DFT results

Within MACE-MPA-0 (machine-learned potential), O substituting for N (next to 2 Hf, 2 Ti and 2 Zr) in HfZr2TiN2 (space group Amm2) (1 in 8) is found to have a ΔE_sub of -1.58 eV. A freestanding sheet of Ge2SiH (outermost H replaced by Br) was studied in r2SCAN, where its conduction band minimum below the vacuum level equals 4.62 eV. A freestanding sheet of Nb2PdS6 (space group #12) (1 layer thick) was studied in vdW-DF-cx, where its ΔEf equals -0.95 eV per atom. Within PBEsol, Pt3S2Se4 (space group #12) is found to have a ΔEf of -0.41 eV per atom. Within HSE06, WRb2Cs2SeO6 (space group #143) (remark: doubtful: it includes the strain energy of another functional's geometry) is found to have an alloy formation enthalpy from the P3 parent compounds Cs4WSeO6 and Rb4WSeO6 of 6.485 meV atom⁻¹. Within r2SCAN+D3(BJ), Li3Cl2Br (space group #139) is found to have an atomic volume of 17.6 Å³/atom. A (11-20)-oriented surface of AlBAs2 (space group #160) (film thickness 16.4 Å) was studied in LDA, where its conduction band minimum below the vacuum level equals 4.65 eV. Within PBEsol, a (001)-oriented surface of RbSO2F (space group #11) (film thickness 13.6 Å) is found to have a mean distance to the closest neighbouring atom of 1.829 Å, a slab thickness d between the centres of the outermost atoms of 11.79 Å and a minimum nearest-neighbour distance of 1.478 Å. Within PBE, a thin (001)-oriented layer of NbTa2Ge6 (thickness ≈ 14 Å, indexed as {0001} in the underlying hexagonal cell, Hf substituted for the outermost Ta) is found to have a mean distance to the closest neighbouring atom of 2.694 Å, a thickness t measured between outermost atomic centres of 11.63 Å and a substituent–host nearest-neighbor distance in the film of 2.704 Å. A freestanding sheet of BiSbTeSe2 was studied in PBEsol, where its ΔE_mix vs. isostructural 2D BiSbTe3 and 2D BiSbSe3 equals 15.42 meV atom⁻¹. The (11-20) surface of PbHCl (space group P63/mmc) (3.9 Å film) was studied in PBE, where its conduction band minimum below the vacuum level equals 3.67 eV. A neutral P-on-As antisite in GaAl2P2As (space group P3m1) (24-atom cell) was studied in PBEsol, where its average outward displacement of the defect's nearest neighbors equals -0.057 Å and its largest displacement of a host atom equals 0.068 Å. Substitutional Ir on the Co site (site 2 of 2) in NiCo4Si10 (space group #2) (substituted fraction x = 1/8) was studied in PBEsol, where its density of electronic states g(E) within roughly 0.4 eV on either side of the Fermi level equals 0.295 states/eV per atom. Within PBE, a (010)-oriented surface of cotunnite-type CaH2 (film thickness 7.1 Å) is found to have a conduction band minimum below the vacuum level of 1.14 eV. Within PBE0, Ga2AlAs3 (space group #8) is found to have a computed band gap of 2.51 eV. Within r2SCAN+rVV10, a neutral vacancy on the Bi sublattice in AlFe2BiO6 (space group #146) (40 atoms per supercell) is found to have a total spin moment ms of the cell of 3 Bohr magnetons and a highest spin moment of any atom of 3.746 Bohr magnetons. Within PBE, In2PN (space group #115) is found to have a density ρ of 5.471 g cm⁻³, a mean distance to the closest neighbouring atom of 2.326 Å, an average distance from P to its 4 nearest neighbors of 2.517 Å and an average distance from N to its 4 nearest neighbors of 2.263 Å. Within PBE, a neutral Co vacancy in CoZnO3 (space group R-3) (40-atom cell) is found to have a total spin moment ms of the cell of 11 Bohr magnetons and a highest spin moment of any atom of 0.988 Bohr magnetons. BiAsSb6Se12 (space group #6) was studied in PBE+D3(BJ), where its atomic volume equals 26.0 Å³/atom. A (11-20)-oriented surface of NbSiC2 (space group #160) (film thickness 6.4 Å) was studied in PBEsol, where its specific surface energy equals 1.94 J/m2. Within PBEsol, Al2ZnO4 spinel is found to have an atomic volume of 9.5 Å³/atom. Experiment gives it a volume of 9.44 Å³/atom (diffraction). Ge2AsP (space group Cm) was studied in PBE+D3(BJ) (remark: doubtful: the gap is so narrow that the bands may be inverted), where its mh* (harmonic average over directions) equals 0.290 m_0. Within PBE, AlB2P3 (space group #36) is found to have an atomic volume of 14.4 Å³/atom. C14 YMg2 (space group #194) was studied in PBEsol, where its unit cell dimension a equals 6.002 Å, its c equals 9.744 Å, its density ρ equals 3.004 g cm⁻³, its mean distance to the closest neighbouring atom equals 3.129 Å and its minimum nearest-neighbour distance equals 2.922 Å. When it is measured, a = 6.037, c = 9.752 Å (diffraction). Within LDA, the (11-20) surface of TiMo3C2N2 (space group P-3m1) (7.1 Å film) is found to have a density of electronic states g(E) within roughly 0.2 eV on either side of the Fermi level of 0.578 states/eV per atom. Within HSE06, a (100)-oriented surface of ordered SrZr0.5Ti0.5O3 (space group #87) (film thickness 11.4 Å) is found to have a computed band gap of 4.49 eV. Within BLYP, ZnCd4MgSe3S3 (space group #6) is found to have a mh* (harmonic average over directions) of 0.335 m_0. Within PET-OMat-S (machine-learned potential), a (110)-oriented surface of AlCoRuNb (space group #99) (film thickness 8.7 Å) is found to have a specific surface energy of 1.94 J/m2. Within LDA, Pd2SeO (space group #69) is found to have a ΔEf of -0.28 eV per atom. Within MACE-MPA-0 (machine-learned potential), ordered In0.5Ga0.5As0.25Sb0.75 (space group #38) is found to have a compression modulus of 45 GPa. Within PBEsol, a (010)-oriented surface of IrTiO4 (space group #14) (film thickness 4.6 Å) is found to have a mean distance to the closest neighbouring atom of 1.844 Å, a slab thickness d between the centres of the outermost atoms of 4.346 Å and a minimum nearest-neighbour distance of 1.804 Å. Within SevenNet-0 (machine-learned potential), Li2CuAuO2 (space group Fmmm) is found to have an atomic volume of 12.5 Å³/atom.